First-principles data

Compound, Space group, System, Theory, Remark, Result, expt.
Pb3O4, P42/mbc, -, PBE+D3, -, cell volume per atom 18.9 Å3/atom, "volume 18.20 Å³/atom (293 K, diffraction)"
1T-PtS2, P-3m1, -, PBEsol, the highest polar mode's, TO phonon frequency at Γ 322 cm^-1, -
rock-salt ZrN, Fm-3m, -, HSEsol, -, cell volume per atom 11.7 Å3/atom, volume 11.99 Å³/atom (diffraction)
rock-salt sodium fluoride, Fm3̄m, -, PBE, -, maximum phonon frequency at Γ with the non-analytical term correction 389 cm^-1; longitudinal optical phonon frequency at the Γ point 389 cm^-1, zone-centre LO phonon 418 cm⁻¹ (cubic)
beta-gallium(III) selenide, Cc, -, r²SCAN+rVV10, -, cell volume per atom 24.6 Å3/atom, volume 24.56 Å³/atom (diffraction)
antimony telluroiodide, C2/m, -, PBEsol, -, formation energy -0.22 eV/atom, "formation enthalpy -55.9 kJ/mol (at 298 K, by electromotive force measurements)"
Na₆Si₃OS₈, P2₁/c, -, PBEsol, -, computed bandgap energy 3.38 eV, Na6Si3OS8 (monoclinic): band gap 3.57 eV
zinc-blende ZnS, F4̄3m, -, PBEsol, -, formation energy -0.82 eV/atom, "formation enthalpy -203 kJ/mol (zinc blende, 298 K)"
RbY(TeO₃)₂, Pnma, -, vdW-DF3-opt2, -, cell volume per atom 17.4 Å3/atom, "volume 17.90 Å³/atom (298 K, diffraction)"
strontium thiogallate, Fddd, -, revTPSS, -, "computed smallest direct band-gap energy Eg,dir 3.10 eV", -
schafarzikite (FeSb₂O₄), -, -, PBE, the highest polar mode's, TO phonon frequency at Γ 651 cm^-1, -
tetragonal BiOCl, P4/nmm, -, HSE06, -, cell volume per atom 19.8 Å3/atom, "volume 18.49 Å³/atom (293 K, diffraction)"
paraelectric antimony sulfoiodide, -, -, r²SCANh, -, electronic part of the relative permittivity (εel) 7.77, "SbSI (phase not stated): electronic permittivity 10 (along c, 295 K)"
Ba2SmInSe5, Cmc21, on the r2SCAN+rVV10 structure, "G0W0 and the Wannier-Mott model, for the lowest exciton, which may be dark or indirect", with the binding by the Wannier–Mott model; 4f levels left out, computed optical band gap 2.37 eV, -
hcp gadolinium, -, -, rVV10, -, Gd spin moment 7.20 Bohr magnetons, "ordered moment 6.44 μB (single crystal, for Gd, local 4f moment by spin density integration, below saturation at unstated measurement temperature, excludes conduction electron polarization, polarized neutron diffraction)"
palladium thiophosphate, P3̄m1, -, SCAN, -, formation energy -0.41 eV/atom, -
BaHgS₂, Pmc2₁, -, r²SCAN-L, -, cell parameter a 4.247 Å; b 14.461 Å; lattice parameter c 7.385 Å, "a = 4.217, b = 14.409, c = 7.335 Å (296 K, diffraction, on the paper's own axes)"
titanium tetrachloride, P2₁/c, -, r2SCAN, -, cell parameter a 9.899 Å; b 6.616 Å; lattice parameter c 9.918 Å, -
KBOC, R3m, -, vdW-DF-cx, -, formation energy -2.46 eV/atom, -
zircon-type terbium phosphate, -, -, r²SCAN0, -, cell volume per atom 11.9 Å3/atom, volume 12.13 Å³/atom (diffraction)
potassium lead chloride, P2₁/c, -, "r²SCAN+rVV10, harmonic", it relaxed far from the starting structure; without LO-TO splitting, highest Γ-point phonon frequency 221 cm^-1, -
iron monoaluminide, Pm3̄m, -, rev-vdW-DF2, -, isotropic shear modulus 103 GPa; polycrystalline Young's modulus E 260 GPa; Poisson's ratio of a randomly oriented polycrystal 0.264; elastic constant C11 267 GPa; elastic constant C12 141 GPa; elastic constant C13 141 GPa, "Young's modulus 250 GPa (B2, polycrystal, typical for 40-49 at.% Al)"
L21 Ni₂NbSn, -, -, BEEF-vdW, -, cell volume per atom 15.1 Å3/atom, volume 14.58 Å³/atom (diffraction)
rutile magnesium fluoride, P4₂/mnm, -, HSEsol, -, formation energy -3.72 eV/atom, formation enthalpy -1101 kJ/mol (298 K)